InVC2 (space group Cm), under +1.5% of biaxial strain in the (11-20) plane (on the ordered crystal's own axes) / DFT-PBEsol / lattice parameter along the a axis: 5.984 Å / cell length b: 3.358 Å / c: 5.863 Å
LaNi2Ge2 (space group I4/mmm) / DFT-PBEsol / lattice parameter along the a axis: 4.157 Å / c: 9.770 Å / density: 7.901 g/cm³ / mean nearest-neighbour distance: 2.533 Å / separation of the closest pair of atoms: 2.365 Å; vs measured: a = 4.186, c = 9.904 Å (ThCr2Si2-type body-centred tetragonal, 300 K, powder XRD)
monoclinic W$_3$NbSe$_2$S$_2$Te$_4$ (space group Pm), point defect I$_{Te}$ (site 2 of 4), 25% I doping / PBE+D3(BJ) / lattice parameter along the a axis: 5.859 Å / cell length b: 3.389 Å / c: 13.04 Å / avg. dopant–NN distance (3 neighbors): 2.779 Å / per-atom volume change ΔV/V$_0$: -0.771 %
monoclinic GeSi$_3$O$_8$ (space group C2/m) / DFT-PBEsol / lattice parameter along the a axis: 8.492 Å / cell length b: 5.467 Å / c: 4.258 Å / angle β between the conventional lattice vectors a and c: 90.45 deg
rocksalt ZrN (space group Fm-3m), point defect Ti$_{Zr}$, 1 in every 16 substituted / DFT-PBEsol / lattice parameter along the a axis: 4.537 Å / avg. dopant–NN distance (6 neighbors): 2.223 Å / per-atom volume change ΔV/V$_0$: -1.150 %
GeBiSbTe4, Si substituting for Sb in a sheet, 1 in 4 / DFT-PBEsol / lattice parameter along the a axis: 4.186 Å / vertical height h between the lowest and highest atoms: 11.05 Å / avg. dopant–NN distance (6 neighbors): 2.901 Å / relative change in area per atom: -1.488 %
β-Si3N4 (space group P63/m), Al substituting for Si, 1 in 12 / DFT-PBE / lattice parameter along the a axis: 7.708 Å / c: 2.938 Å / avg. dopant–NN distance (4 neighbors): 1.842 Å / per-atom volume change ΔV/V$_0$: 1.666 %
trigonal SnSi$_2$ (space group P3m1) / DFT-PBEsol / lattice parameter along the a axis: 4.091 Å / c: 20.27 Å
Mg6CrZnO8 (space group P4/mmm) / DFT-PBEsol / lattice parameter along the a axis: 4.248 Å / c: 8.462 Å
rhombohedral TaHfC$_2$ (space group R-3m), point defect Sc$_{Ta}$, 25% Sc doping / DFT-PBEsol / lattice parameter along the a axis: 3.205 Å / c: 15.71 Å / avg. dopant–NN distance (6 neighbors): 2.273 Å / per-atom volume change ΔV/V$_0$: 1.066 %
monoclinic PtSn$_2$S$_3$Se$_3$ (space group Cm) / r2SCAN+rVV10 / lattice parameter along the a axis: 19.12 Å / cell length b: 3.703 Å / c: 5.902 Å / density: 6.087 g/cm³ / mean nearest-neighbour distance: 2.519 Å / angle β between the conventional lattice vectors a and c: 90.05 deg
baddeleyite-type HfO$_2$, point defect N$_{O}$ (3-fold site), 1 in every 16 substituted / DFT-PBE / lattice parameter along the a axis: 5.174 Å / cell length b: 5.204 Å / c: 5.337 Å / avg. dopant–NN distance (3 neighbors): 2.125 Å / per-atom volume change ΔV/V$_0$: 0.717 %
tetragonal ZnCd$_2$S$_2$Se (space group I-4m2) / DFT-PBEsol / lattice parameter along the a axis: 4.044 Å / c: 17.40 Å / density: 5.058 g/cm³ / mean nearest-neighbour distance: 2.452 Å / separation of the closest pair of atoms: 2.360 Å
NbTaAl6 (space group Cmmm), Cd substituting for Al (site 2 of 3), 1 in 24 / DFT-PBEsol / lattice parameter along the a axis: 5.420 Å / cell length b: 8.600 Å / c: 5.419 Å / avg. dopant–NN distance (12 neighbors): 2.846 Å / per-atom volume change ΔV/V$_0$: 1.036 %
CsCl-type FeCo / DFT-PBE / lattice parameter along the a axis: 2.851 Å / density: 8.225 g/cm³ / mean nearest-neighbour distance: 2.469 Å / separation of the closest pair of atoms: 2.469 Å; vs measured: a = 2.85 Å (simple cubic), density = 8.23 g/cm³ (wairauite, calculated from X-ray cell)
tetragonal NiFe$_2$ (space group I4/mmm), point defect Pt$_{Fe}$, -2% biaxial strain in the (001) plane, 1/18 doping / DFT-PBE / lattice parameter along the a axis: 2.439 Å / c: 11.41 Å / avg. dopant–NN distance (12 neighbors): 2.566 Å / per-atom volume change ΔV/V$_0$: 0.965 %